Simulation summary

* C12H4I4Se2S4 (space group P-1): r2SCAN+D3(BJ) volume 17.7 Å³/atom
* AgCl3 (space group R-3m): AM05 volume 26.3 Å³/atom
* C10H18Br2N4S2Sn (space group P-1): rVV10 volume 11.2 Å³/atom [measured: volume 11.75 Å³/atom (293 K, diffraction)]
* TiRhAgAl (space group I-4m2): PBEsol volume 15.0 Å³/atom